ordered ZnSe0.4Te0.6 (space group Cm); PET-OMAD-S (machine-learned potential); formation energy -0.50 eV/atom
rutile HfO2 (space group P42/mnm); LDA; volume 12.1 Å³/atom; vs experiment: HfO2 (P21/c): volume = 11.53 Å³/atom (diffraction)
HfPtS2Se2 (space group P2/m); MACE-MPA-0+D3(BJ) (machine-learned potential); shear modulus (Hill average) 18.67 GPa; Young's modulus (Hill average) 49.06 GPa; Poisson's ratio (Hill average) 0.314
MoS3, two-dimensional crystal; HSE06 (remark: doubtful: the step to a band edge, which was taken from another method's bands, may not hold here); theoretical band gap 2.05 eV
PdCuAuGe (space group F-43m), pressure: 5 GPa; LDA; density of states within about 0.2 eV of the Fermi level 0.293 states/eV per atom; mean Fermi velocity 9.303 10⁵ m/s
SiZrO4 (space group I-4m2), -1.2% (001) biaxial strain; rigid-ion Morse (force field) (remark: doubtful: it relaxed to a cell whose proportions differ from the given one's by over 8%); lowest optical phonon at the zone centre (negative if imaginary) -154.7 cm⁻¹
Sr2OBr2 (space group Cmmm), with the lattice vectors of Sr2OCl2; r2SCAN; hole mass (harmonic mean over directions) 1.370 m_e
PbCuPF (space group P4/mmm); r2SCAN; elastic constant C13 34.45 GPa; elastic constant C33 319.1 GPa; elastic constant C44 19.20 GPa; Poisson's ratio (Hill average) 0.294; longitudinal speed of sound in a polycrystal 3.943 km/s; transverse speed of sound in a polycrystal 2.131 km/s
PbSn2Se3 (space group P-3m1), -4.5% axial strain along [0001] at fixed cross-section; PBEsol; energy relative to the unstrained cell 14.06 meV/atom; uniaxial stress, positive in tension -3.732 GPa
ScPb2AsS6 (space group Fm-3m); HSE06; theoretical band gap 0.00 eV
D03 Fe3Al; PET-OMat-S (machine-learned potential) (remark: without LO-TO splitting); highest zone-center phonon frequency 353 cm-1
Li2SbNbO6 (space group R-3); PBE; elastic Debye temperature 658.5 K
Ba2ZrTiO6 (space group Amm2), -3% (001) biaxial strain; HSE06; theoretical smallest direct gap 4.597 eV
CSi9 (space group Imm2); GFN1-xTB (tight binding); lowest optical phonon at the zone centre (negative if imaginary) 107.8 cm⁻¹
LiCu2F5 (space group Cmcm), -1.2% uniaxial strain along [001]; PBEsol; longest distance from F to its first shell of neighbours 2.113 Å; mean transverse strain 0.280 %
rock-salt GaN (space group Fm-3m), at 10 GPa; PET-OMat-S (machine-learned potential); volume 9.4 Å³/atom; vs experiment: GaN (P63mc) at ambient pressure: volume = 11.52 Å³/atom (diffraction)
rhombohedral BiFeO3 (space group R3c), +0.5% biaxial strain in the (0001) plane; PBE (remark: doubtful); mean electron effective mass 8.85 m_e
ordered Ta0.5Nb0.5N (space group P-6m2); PBEsol; elastic constant C13 186.2 GPa; elastic constant C33 672.5 GPa; elastic constant C44 219.8 GPa; Poisson's ratio (Hill average) 0.241; longitudinal speed of sound in a polycrystal 7.345 km/s; transverse speed of sound in a polycrystal 4.292 km/s
In2GeSiO7 (space group Cm), +0.75% (100) biaxial strain; PBE; volume 13.0 Å³/atom
BaSrNb2O6 (space group Fm-3m); SevenNet-0 (machine-learned potential); longitudinal speed of sound in a polycrystal 6.653 km/s; transverse speed of sound in a polycrystal 3.468 km/s; elastic Debye temperature 479.2 K
In2SbAs (space group P-4m2); r²SCAN0 (remark: doubtful: the run may have ended in a false, metastable or unconverged electronic or spin state); theoretical smallest direct gap 0.351 eV; vs experiment: InAs0.50Sb0.50 (alloy, zinc blende, F-43m): band gap = 0.11 eV (film, 5 K, magneto-infrared transmission)
CdGeN2 (space group P3m1); MACE-MPA-0 (machine-learned potential); shear modulus (Hill average) 39.13 GPa; Young's modulus (Hill average) 105.7 GPa; elastic constant C11 148.7 GPa; elastic constant C12 74.54 GPa; elastic constant C13 94.88 GPa; elastic constant C33 301.9 GPa
Cs4HfGeCl12 (space group R-3m); r2SCAN (remark: without LO-TO splitting); highest zone-center phonon frequency 325 cm-1
hexagonal FeTe, relaxed from Pnma; LAK; density of states within about 0.4 eV of the Fermi level 0.781 states/eV per atom; spin polarisation near the Fermi level -40.27 %; largest spin moment on one atom 2.421 μB; vs experiment: FeTe (P4/nmm): ordered moment = 2 μB (for Fe, approximate value, slight excess Fe, neutron diffraction)
wurtzite InP (space group P63mc); HSE06; theoretical band gap 1.08 eV; vs experiment: InP (P63mc): band gap = 1.42 eV (nanostructure, 300 K, photoluminescence)
CsGeFI2 (space group P4/mmm); r2SCAN; volume 33.7 Å³/atom
VSnS2Se2 (space group P3m1), +0.75% biaxial strain in the (0001) plane; PBE+D3(BJ); density of states within about 0.2 eV of the Fermi level 0.271 states/eV per atom; spin polarisation near the Fermi level 80.47 %; largest spin moment on one atom 1.150 μB; energy relative to the unstrained cell 0.986 meV/atom; mean in-plane stress, positive in tension 1.067 GPa
In (space group C2/m); PBE; volume 27.8 Å³/atom; vs experiment: In (I4/mmm): volume = 26.14 Å³/atom (diffraction)
LaAlO3 (space group P3m1); PBE; lowest optical phonon at the zone centre (negative if imaginary) 108.0 cm⁻¹; mean electronic relative permittivity 4.483; long-wavelength refractive index (mean over directions) 2.117; birefringence (extraordinary less ordinary index) -0.112; vs experiment: LaAlO3 (phase not stated): electronic permittivity = 4, refractive index = 4.98 (at 299792 nm, at 1 THz)
ordered WS0.75Se1.25 (space group P3m1); GFN1-xTB (tight binding); hole mass (harmonic mean over directions) 0.727 m_e
Mg2Zn2S3Se (space group Pm); RPBE; volume 23.4 Å³/atom
PdSiAs (space group F-43m); LDA; theoretical band gap 0.00 eV